Simulation summary

crystal; symmetry; system; functional; remark; result; observed
In2GaP3; P3m1, No. 156; substitutional Si impurity at the P site (site 5 of 6), 16.7% Si doping; HSE06 hybrid DFT; -; "calculated largest energy gap near the Fermi level 0.330 eV; calculated electronic gap between occupied and empty levels 0.000 eV"; -
W2SSe3; P3m1, No. 156; neutral Se vacancy (site 3 of 3), simulation box of 24 atoms; HSE06 hybrid DFT; -; "calculated largest energy gap near the Fermi level 0.777 eV; calculated electronic gap between occupied and empty levels 0.777 eV"; -
Mg5ZnO6; Cmmm, No. 65; -; PBE+D4; -; "calculated largest energy gap near the Fermi level 2.712 eV; calculated electronic gap between occupied and empty levels 2.712 eV"; -
HfZrGe2O8; I-4; Bi substituting for Ge (site 2 of 2), 1 in 4; WC; doubtful: the moment doesn't fit the electron count, so bands are partly filled on this k-mesh; "calculated largest energy gap near the Fermi level 2.107 eV; calculated electronic gap between occupied and empty levels 0.000 eV"; -
2H-molybdenum diselenide; -; -; B3LYP; -; "calculated largest energy gap near the Fermi level 1.706 eV; calculated electronic gap between occupied and empty levels 1.706 eV"; band gap 1.09 eV (2H, bulk)
MgZn3Cl8; P1, No. 1; substitutional S impurity at the Cl site (site 4 of 8), substitution level 1/16; DFT (PBEsol); -; "calculated largest energy gap near the Fermi level 3.099 eV; calculated electronic gap between occupied and empty levels 0.755 eV"; -
GeSi5N8; I-4, No. 82; -; DFT (PBE); -; "calculated largest energy gap near the Fermi level 3.629 eV; calculated electronic gap between occupied and empty levels 3.629 eV"; -
zinc chromite (ZnCr2O4); I41/amd, No. 141; neutral Cr vacancy, simulation box of 28 atoms; HSE06 hybrid DFT; doubtful; calculated largest energy gap near the Fermi level 1.597 eV; -
HfZr2TiO8; I-4; -; HSE03; -; "calculated largest energy gap near the Fermi level 4.787 eV; calculated electronic gap between occupied and empty levels 4.787 eV"; -
HfSnS4; P3m1, No. 156; substitutional As impurity at the S site (site 1 of 4), substitution level 1/16; HSEsol; -; "calculated largest energy gap near the Fermi level 0.923 eV; calculated electronic gap between occupied and empty levels 0.000 eV"; -
LuTlSe2; R-3m, No. 166; neutral interstitial Cu atom, simulation box of 28 atoms; DFT (PBEsol); -; "calculated largest energy gap near the Fermi level 0.804 eV; calculated electronic gap between occupied and empty levels 0.000 eV"; -
HZO (HfZrO4); P-4m2, No. 115; neutral native Zr interstitial, simulation box of 24 atoms; DFT (PBEsol); -; "calculated largest energy gap near the Fermi level 1.922 eV; calculated electronic gap between occupied and empty levels 1.054 eV"; -
W2SSeTe2; P3m1, No. 156; substitutional Sb impurity at the Te site (site 1 of 2), substitution level 1/8; LAK; -; "calculated largest energy gap near the Fermi level 0.688 eV; calculated electronic gap between occupied and empty levels 0.000 eV"; -
ScGaAlN3; P3m1; neutral Ga-on-Sc antisite, 24-atom cell; HSE06 hybrid DFT; -; "calculated largest energy gap near the Fermi level 2.338 eV; calculated electronic gap between occupied and empty levels 2.338 eV"; -
WMoS2Se2; P-6m2, No. 187; substitutional Bi impurity at the S site, substitution level 1/8; GFN1-xTB (tight binding); -; "calculated largest energy gap near the Fermi level 0.663 eV; calculated electronic gap between occupied and empty levels 0.000 eV"; WMoS2Se2 (alloy, P63/mmc): optical gap 1.74 eV (nanostructure, UV-Vis absorbance)
Si2N2O; Cmc21; Ga substituting for Si, 1 in 12; PBE+D3(BJ); doubtful: the moment doesn't fit the electron count, so bands are partly filled on this k-mesh; "calculated largest energy gap near the Fermi level 5.272 eV; calculated electronic gap between occupied and empty levels 0.000 eV"; -
Ca4GeN4; P21/c; Al substituting for Ge, 1 in 4; DFT (PBEsol); -; "calculated largest energy gap near the Fermi level 1.361 eV; calculated electronic gap between occupied and empty levels 0.000 eV"; -
AuGaGeSe4; I-4, No. 82; neutral antisite Ge on the Se sublattice, simulation box of 35 atoms; PBE+D3; -; "calculated largest energy gap near the Fermi level 0.352 eV; calculated electronic gap between occupied and empty levels 0.352 eV"; -
spinel magnesium scandium sulfide; -; neutral S vacancy, simulation box of 28 atoms; DFT (PBEsol); -; "calculated largest energy gap near the Fermi level 1.043 eV; calculated electronic gap between occupied and empty levels 0.184 eV"; undoped MgSc2S4 (Fd-3m): band gap 3.0 eV (powder, 300 K, optical)
zincblende indium arsenide; F-43m, No. 216; neutral As vacancy, simulation box of 32 atoms; HSE03; -; "calculated largest energy gap near the Fermi level 0.714 eV; calculated electronic gap between occupied and empty levels 0.000 eV; highest spin moment of any atom 0.025 μ_B"; undoped InAs (F-43m): band gap 0.35 eV (bulk)
α-aluminum fluoride; R-3c, No. 167; neutral native Al interstitial, simulation box of 32 atoms; DFT (PBEsol); -; "calculated largest energy gap near the Fermi level 3.925 eV; calculated electronic gap between occupied and empty levels 0.702 eV"; undoped AlF3 (R-3c): band gap 11.0 eV (approximate value)
Ti4Pt4Ge3Si; Amm2, No. 38; substitutional Hf impurity at the Ti site (site 2 of 3), substitution level 1/8; DFT (PBEsol); -; "calculated largest energy gap near the Fermi level 0.880 eV; calculated electronic gap between occupied and empty levels 0.880 eV"; -
ZnN2H4Se; P21, No. 4; neutral antisite N on the Se sublattice, simulation box of 32 atoms; PBE+D3; -; "calculated largest energy gap near the Fermi level 1.775 eV; calculated electronic gap between occupied and empty levels 0.121 eV"; -
InGaS2; P-6m2, No. 187; -; PBEsol+D3(BJ); -; "calculated largest energy gap near the Fermi level 0.860 eV; calculated electronic gap between occupied and empty levels 0.860 eV"; -
InPS4; I-4, No. 82; substitutional Sn impurity at the P site, substitution level 1/5; DFT (PBEsol); -; "calculated largest energy gap near the Fermi level 2.236 eV; calculated electronic gap between occupied and empty levels 0.000 eV"; undoped InPS4 (I-4): band gap 3.44 eV
rutile germanium dioxide; -; neutral Ge vacancy, simulation box of 24 atoms; DFT (PBEsol); doubtful: the moment doesn't fit the electron count, so bands are partly filled on this k-mesh; "calculated largest energy gap near the Fermi level 1.794 eV; calculated electronic gap between occupied and empty levels 0.000 eV"; undoped GeO2 (rutile, P42/mnm): band gap 4.68 eV
magnesium hydride (MgH2); Imma, No. 74; neutral interstitial O atom, simulation box of 72 atoms; mBJ; -; "calculated largest energy gap near the Fermi level 6.359 eV; calculated electronic gap between occupied and empty levels 6.359 eV"; -
TiSiC2; P3m1; N substituting for C (site 2 of 8), 1 in 24; DFT (PBEsol); -; "calculated largest energy gap near the Fermi level 0.412 eV; calculated electronic gap between occupied and empty levels 0.000 eV"; -
Hf2S3Se; P3m1, No. 156; -; r2SCAN+D3(BJ); -; "calculated largest energy gap near the Fermi level 0.960 eV; calculated electronic gap between occupied and empty levels 0.960 eV"; -
anatase hafnium oxide; -; -; r2SCAN meta-GGA; -; "calculated largest energy gap near the Fermi level 5.054 eV; calculated electronic gap between occupied and empty levels 5.054 eV"; HfO2 (phase not stated): band gap 5.6 eV (approximate, gate dielectric)
zincblende aluminum arsenide; F-43m, No. 216; neutral Al vacancy, simulation box of 54 atoms; HSE06 hybrid DFT; -; "calculated largest energy gap near the Fermi level 1.305 eV; calculated electronic gap between occupied and empty levels 0.771 eV; net μ_spin per cell 3 μ_B; highest spin moment of any atom 0.304 μ_B"; undoped AlAs (F-43m): band gap 2.15 eV (300 K)
zincblende gallium antimonide; -; substitutional Ge impurity at the Sb site, 12.5% Ge doping; rSCAN; -; "calculated largest energy gap near the Fermi level 0.532 eV; calculated electronic gap between occupied and empty levels 0.000 eV"; undoped GaSb (F-43m): band gap 0.67 eV (298 K)